First-principles data

According to r2SCAN, ordered Mg0.25Zn0.75S [R3m] has a mean atomic volume of 20.3 A^3/atom.
According to GFN1-xTB (tight binding), ordered Ga0.75Al0.25N [R3m] has a mean atomic volume of 12.8 A^3/atom.
According to LDA, intermetallic NbPt4 [I4/m] has a mean atomic volume of 15.1 A^3/atom.
According to PBEsol, strontium mercury oxide (Sr2HgO3) [R-3m] has a mean atomic volume of 18.8 A^3/atom.
At the r2SCAN+D4 level, Li1 N1 Se1 Th1 [R-3m] shows a mean atomic volume of 19.0 A^3/atom.
According to PBEsol, Bi1 F1 O2 Pb1 [P2_1/m] (-1.5% uniaxial strain along [001]) has a mean atomic volume of 18.1 A^3/atom.
According to vdW-DF3-opt2, As2 Cl2 S1 Se1 [Pm] has a mean atomic volume of 23.7 A^3/atom.
At the TPSSh level, h-MgO [P6_3/mmc] (+0.75% biaxial strain in the (11-20) plane) shows a mean atomic volume of 11.2 A^3/atom. Measurements on unstrained MgO (Fm-3m) find a volume of 9.34 Å³/atom (diffraction).
According to r2SCAN, YCu2Sn [Fm-3m] has a mean atomic volume of 17.9 A^3/atom.
At the r2SCAN+rVV10 level, Cd1 Cu2 Se4 Si1 [I-42m] shows a mean atomic volume of 22.1 A^3/atom.
At the HSE06 level, intermetallic RhCu2Ga [P4/mmm] (+3% uniaxial strain along [110]) shows a mean atomic volume of 13.0 A^3/atom.
At the MACE-MPA-0 (machine-learned potential) level, intermetallic YAu2AgGa2 [P-3m1] shows a mean atomic volume of 19.4 A^3/atom.
According to optB88-vdW, Ge1 Te1 Y1 [P4/nmm] has a mean atomic volume of 26.1 A^3/atom.
At the r2SCAN+D3(BJ)-ATM level, calcium zirconium selenide (Ca6ZrSe8) [Fm-3m] (at 1 GPa) shows a mean atomic volume of 26.2 A^3/atom.
At the HISS level, As1 N1 Sr6 [C2/m] (-3% uniaxial strain along [100]) shows a mean atomic volume of 40.1 A^3/atom.
At the PBEsol level, C1 N1 Nb2 Ta2 [Pm] shows a mean atomic volume of 13.5 A^3/atom.
According to vdW-DF, intermetallic Mg2Y2AgAu3 [I4mm] has a mean atomic volume of 21.3 A^3/atom.
At the r2SCAN level, AlB2P2As [I-4m2] shows a mean atomic volume of 15.1 A^3/atom.
According to OFR2, intermetallic FeNi5 [P-6m2] has a mean atomic volume of 10.6 A^3/atom.
According to OFR2, Ba2CuAgGe6 [Amm2] has a mean atomic volume of 21.5 A^3/atom.
At the PBEsol level, As1 Ca2 Mg1 Sb1 [Cmc2_1] shows a mean atomic volume of 26.4 A^3/atom.
At the rVV10 level, TiSnTaSe6 [P3m1] (-2% biaxial strain in the (10-10) plane) shows a mean atomic volume of 23.5 A^3/atom.
At the r2SCAN level, hafnium zirconium ruthenium nitride (HfZr2RuN4) [P-6m2] shows a mean atomic volume of 11.5 A^3/atom.
According to r2SCAN, ordered Mg0.25Hg0.75S0.5Te0.5 [R3m] has a mean atomic volume of 30.2 A^3/atom.
According to rMS-RPBEl, Ga2Al2N3As [P3m1] (+3% biaxial strain in the (0001) plane) has a mean atomic volume of 13.9 A^3/atom.
According to HSE06, calcium gallium arsenide (Ca3Ga2As4) [C2/c] has a mean atomic volume of 24.4 A^3/atom.
At the AIREBO (force field) level, C [Fd-3m] (-1.2% uniaxial strain along [111]) shows a mean atomic volume of 5.6 A^3/atom. Experimentally, unstrained C (Fd-3m) has a volume of 5.67 Å³/atom (diffraction).
At the PET-OMat-S (machine-learned potential) level, Ca4PI5 [C2/m] shows a mean atomic volume of 36.8 A^3/atom.
According to PBEsol, hafnium copper silicide (HfCuSi2) [P4/nmm] (+2.4% biaxial strain in the (001) plane) has a mean atomic volume of 15.1 A^3/atom.
At the HSEsol level, lithium barium copper oxide (LiBa2CuO4) [P4/mmm] shows a mean atomic volume of 14.7 A^3/atom.
According to r2SCAN, tin niobium oxide (SnNb2O6) [C2/c] has a mean atomic volume of 13.0 A^3/atom. Experimentally, it has a volume of 12.87 Å³/atom (diffraction).
According to TM, ReFeB2 [Amm2] has a mean atomic volume of 9.0 A^3/atom.